Q: What does DFT (PBEsol) give for Cu1 In4 (C2/m)?
A: The formation energy is 0.1 eV/atom.

Task: estimate the PET-OMat-S (machine-learned potential) result for TaZrRuN3 (P-6).
Answer: volume per atom 12 Å^3/atom

Q: What does r2SCAN meta-GGA give for Ba1 Hf1 O6 Ti2 (P4/mmm) (P = 16 GPa)?
A: The volume per atom is 11 Å^3/atom.

Task: estimate the r2SCAN+D3(BJ) result for Al1 B3 N4 (Imm2) (P = 4 GPa).
Answer: volume per atom 9 Å^3/atom

Task: estimate the DFT (PBE) result for Nb2MnRu5C2 (P4/mbm).
Answer: maximum local spin moment 3.390 Bohr magnetons

Task: estimate the rigid-ion Morse (force field) result for GeZr2O6 (C2) (remark: doubtful: it relaxed to a cell whose proportions differ from the given one's by over 8%).
Answer: lowest zone-center optical phonon frequency (negative if imaginary) 152.1 1/cm

Task: estimate the WC result for CsCl-type AgCd.
Answer: volume per atom 18 Å^3/atom
As measured, it has a volume of 18.46 Å³/atom (diffraction).

Q: What does rev-vdW-DF2 give for GeBi2Sb2Te7 (P-3m1) (+3% biaxial strain in the (0001) plane)?
A: The theoretical minimum direct band gap is 0.165 eV.

Task: estimate the DFT (PBEsol) result for In1 N2 Sc1 (P4/mmm) (uniaxially strained by -1% along [001]).
Answer: volume per atom 12 Å^3/atom

Q: What does DFT (PBEsol) give for Cl1 F1 Li2 (P4/mmm) (remark: doubtful)?
A: The hole effective mass (harmonic mean over directions) is 0.927 m₀.

Q: What does MACE-MPA-0 (machine-learned potential) give for C6 Cd1 Cs2 Fe1 N6 (Fm-3m)?
A: The formation energy is -0.2 eV/atom.

Task: estimate the DFT (PBEsol) result for As3 Ga1 In3 Sb1 (Amm2).
Answer: lowest zone-center optical phonon frequency (negative if imaginary) 27.32 1/cm